First-principles data

ordered LaRu$_{3}$Si$_{0.5}$Ge$_{1.5}$ (space group P-6m2) by DFT-PBE -> volume 17.7 Å³/atom
AlZr (space group P4/mmm), +1.6% [001] uniaxial strain, lateral dimensions fixed by revTPSS -> calculated band gap 0.00 eV; vs experiment: unstrained AlZr (Cmcm): band gap 0 eV (metallic, no gap)
ordered Sn$_{0.8}$Ge$_{0.2}$S$_{0.2}$Te$_{0.8}$ (space group R3m) by DFT-PBE (remark: doubtful: the gap is so narrow that the bands may be inverted) -> hole mass (harmonic mean over directions) 0.295 m_e
ZrGe$_{3}$Si$_{2}$N$_{8}$ (space group Pm) by DFT-PBE (remark: doubtful) -> hole mass (harmonic mean over directions) 4.667 m_e
NiMgNaF$_{6}$ (space group P-31c) by PBE+U -> energy of formation -2.78 eV/atom
ordered GaTe$_{0.75}$Se$_{0.25}$ (space group P3m1) by PBE+D3(BJ) -> lowest optical phonon at the zone centre (negative if imaginary) 19.02 cm⁻¹
Hg$_{2}$SrAs$_{2}$ (space group P-3m1) by rSCAN -> density of states within about 0.2 eV of the Fermi level 0.061 states/eV per atom
ordered CdS$_{0.5}$Se$_{0.5}$ (space group R3m) by vdW-DF-cx -> volume 26.5 Å³/atom
HfTi$_{2}$C$_{3}$ (space group I4/mmm) by DFT-PBE -> density of states within about 0.2 eV of the Fermi level 0.143 states/eV per atom
SnPdCu$_{2}$ (space group Fm-3m) by DFT-PBEsol -> volume 14.5 Å³/atom
TaSiAs (space group P4/nmm) by DFT-PBEsol -> energy of formation -0.59 eV/atom
MoSeTe, sheet, +1.5% in-plane biaxial strain by RPBE -> work function 4.67 eV
PbCd$_{5}$Te$_{6}$ (space group C2/m) by PET-MAD-S 1.6 (machine-learned potential) -> shear modulus (Hill average) 21.78 GPa, Young's modulus (Hill average) 56.67 GPa, Poisson's ratio (Hill average) 0.301, longitudinal speed of sound in a polycrystal 3.244 km/s, transverse speed of sound in a polycrystal 1.732 km/s, elastic Debye temperature 186.9 K
Fe2Pt2SnSb (space group R3m) by DFT-PBEsol -> net moment 1.12 μB/atom
Ru, +3% biaxial strain parallel to (10-10), zero out-of-plane strain by EAM (force field) -> energy relative to the unstrained cell 28.35 meV/atom, mean in-plane stress, positive in tension 14.83 GPa
Ru2B3 (space group P63/mmc) by DFT (LDA) -> volume 9.1 Å³/atom; vs experiment: volume 9.36 Å³/atom (diffraction)
Mo$_{2}$K$_{3}$O$_{7}$I (space group P6$_{3}$/mmc) by RPBE (remark: doubtful) -> mean electron mass 4.12 m_e
ReWSe2Te2 (space group P-6m2) by r2SCAN+rVV10 (remark: doubtful: it includes the strain energy of another functional's geometry) -> energy of formation -0.10 eV/atom
NbScPb$_{2}$O$_{6}$ (space group Pmm2) by DFT-PBE (remark: doubtful: it includes the strain energy of another functional's geometry) -> energy of formation -2.24 eV/atom
NbTa$_{2}$PO$_{2}$ (space group Pm) by SevenNet-l3i5 (machine-learned potential) (remark: doubtful: it relaxed to a cell whose proportions differ from the given one's by over 8%) -> volume 13.2 Å³/atom
ordered AlP$_{0.25}$Sb$_{0.75}$ (space group P-4m2) by DFT-PBEsol -> lattice constant a 4.239 Å, lattice constant c 11.96 Å, density 3.897 g/cm³, mean distance to the nearest neighbour 2.572 Å, shortest distance from P to its first shell of neighbours 2.455 Å, longest distance from P to its first shell of neighbours 2.455 Å
NiWSi (space group Amm2), pressurized to 3 GPa by DFT-PBEsol -> lattice constant a 7.574 Å, lattice constant b 4.779 Å, lattice constant c 7.991 Å, density 12.43 g/cm³, mean distance to the nearest neighbour 2.406 Å, shortest distance from Ni to its first shell of neighbours 2.237 Å
fluorite-type SiO$_{2}$ (space group Fm-3m) by rVV10 -> energy of formation -1.65 eV/atom; vs experiment: SiO2 (phase not stated): formation enthalpy -911 kJ/mol (298 K, crystalline)
MgCN2 (space group R-3m) by GW (G0W0 from PBE) -> calculated smallest direct gap 6.504 eV
ordered Ba$_{0.5}$Sr$_{0.5}$GeS$_{3}$ (space group P-6m2) by DFT-PBE -> energy of formation -0.86 eV/atom
CaSO$_{4}$ (space group F-43m), uniaxial [001] strain of -0.5% by HSE06@PBE -> calculated smallest direct gap 6.684 eV
Pd$_{3}$Ti$_{2}$ (space group Cmcm), shear strain of +1.2% between the [010] and [001] directions by DFT-PBE -> density of states within about 0.2 eV of the Fermi level 0.819 states/eV per atom
ordered Hf$_{0.5}$Ti$_{0.5}$WO$_{4}$ (space group P2/m) by PW91 -> density of states within about 0.4 eV of the Fermi level 0.526 states/eV per atom
ordered In$_{0.4}$Ga$_{0.6}$N (space group C2) by PBE+D3 -> volume 13.3 Å³/atom
AlB$_{3}$N$_{2}$P$_{2}$ (space group Amm2) by PET-MAD-S 1.6 (machine-learned potential) (remark: without LO-TO splitting) -> top optical phonon 897 cm-1
ordered Sn$_{0.25}$Ge$_{0.75}$O$_{2}$ (space group Cmmm) by DFT-PBEsol -> volume 10.1 Å³/atom
Cs2Sn2Cl3Br3 (space group P-4m2), +1.2% uniaxial strain along [100] by HSE06@PBE -> calculated smallest direct gap 1.413 eV; vs experiment: unstrained CsSnCl1.5Br1.5 (alloy, Pm-3m): band gap 2.26 eV (diffuse reflectance)